DFT results

## La-Y-Sn compound LaYSn₂ (space group Pm)
MACE-MPA-0 (machine-learned potential) results
bulk modulus B: 55 GPa

## Zr₂ZnO (zirconium zinc oxide) (space group Cmcm)
r2SCAN results
bulk modulus B: 148 GPa

## Pt-Pd compound Pt₃Pd₂ (space group I4/mmm)
EAM (force field) results
bulk modulus B: 271 GPa

## Hf-Zr-Al compound HfZrAl (space group P6₃/mmc)
HSE06 results
bulk modulus B: 113 GPa

## MgNi₆As₃P (space group P-6m2)
MACE-MPA-0 (machine-learned potential) results
bulk modulus B: 138 GPa

## Zr₃GeO₈ (space group P-43m)
HSE06 results
bulk modulus B: 241 GPa

## Ca3Cu7Mg2 (space group R-3m)
r2SCAN results
bulk modulus B: 64 GPa

## MgHgZn₂Te₄ (magnesium mercury zinc telluride) (space group I-42m)
PET-OMat-S+D3(BJ) (machine-learned potential) results
bulk modulus B: 43 GPa

## Ca-Mg-Ga compound CaMgGa₂ (space group Fm-3m)
PBEsol results
bulk modulus B: 46 GPa

## Rb-Cu-Bi compound Rb₅CuBi₂ (space group R-3m)
PBEsol results
bulk modulus B: 14 GPa

## Y5Sc3As4P4 (space group C2/m)
PBEsol results
bulk modulus B: 91 GPa

## Sc-Rh-Cu compound Sc₄Rh₃Cu (space group P4/mmm)
SevenNet-l3i5 (machine-learned potential) results
bulk modulus B: 121 GPa

## Hf5ZrO6 (space group P-6)
MACE-MPA-0 (machine-learned potential) results
bulk modulus B: 168 GPa

## Zn₂Ge₂P₃Sb (space group C2)
HSE06 results
bulk modulus B: 73 GPa

## Ag-Cu compound Ag₂Cu₇ (space group I4/mmm)
MACE-MPA-0 (machine-learned potential) results
bulk modulus B: 115 GPa

## Zr-Au-Al-Ga compound Zr₄Au₄Al₃Ga (space group P-43m)
HSE06 results
bulk modulus B: 128 GPa

## Sc₂SbSe (space group R-3m)
MACE-MPA-0 (machine-learned potential) results
bulk modulus B: 65 GPa

## Cs₂K₃NaI₆ (cesium potassium sodium iodide) (space group Cm)
MACE-MPA-0 (machine-learned potential) results
bulk modulus B: 11 GPa

## Sc₂AlN₃ (scandium aluminum nitride) (space group C2/m)
r2SCAN results
bulk modulus B: 225 GPa

## Li2PdZnO4 (space group P2/m)
vdW-DF results
bulk modulus B: 106 GPa

## Lu₃TeSe₂H₃ (space group R32)
PBEsol results
bulk modulus B: 88 GPa

## Ta5Mo2 (space group I4/mmm)
EAM (force field) results
bulk modulus B: 205 GPa

## Rh-Pt compound Rh₂Pt (space group I4/mmm)
PBEsol results
bulk modulus B: 294 GPa
experiment: Rh0.66Pt0.33 (fcc solid solution, Fm-3m): bulk modulus 259 GPa (300 K, synchrotron XRD in diamond anvil cell)

## ZrSnS₂Se₂ (space group Pmn2₁)
rVV10 results
bulk modulus B: 36 GPa

## Cd4Hg3ZnS8 (space group Pm)
PET-MAD-S 1.6+D3(BJ) (machine-learned potential) results
bulk modulus B: 62 GPa

## Nb-W-Ta-Mo compound Nb₃W₆Ta₂Mo (space group Immm)
PET-OMat-S (machine-learned potential) results
bulk modulus B: 240 GPa

## YCuHf₂N₄ (yttrium copper hafnium nitride) (space group Cmcm)
r2SCAN results
bulk modulus B: 212 GPa

## Rb₂CuAuCl₆ (rubidium copper gold chloride) (space group I4/mmm)
PBEsol results
bulk modulus B: 19 GPa

## Ca₃RhGa₃Ge₂ (calcium rhodium gallium germanide) (space group P-62m)
PET-OMAD-S (machine-learned potential) results
bulk modulus B: 68 GPa

## Li₄ZnN₂ (lithium zinc nitride) (space group R-3m)
PET-OMAD-S+D3(BJ) (machine-learned potential) results
bulk modulus B: 78 GPa

## Au-Cu-Sn compound AuCu₂Sn (space group Amm2)
MACE-MPA-0 (machine-learned potential) results
bulk modulus B: 89 GPa

## SrAgAl5Ga (space group P4mm)
PBEsol results
bulk modulus B: 68 GPa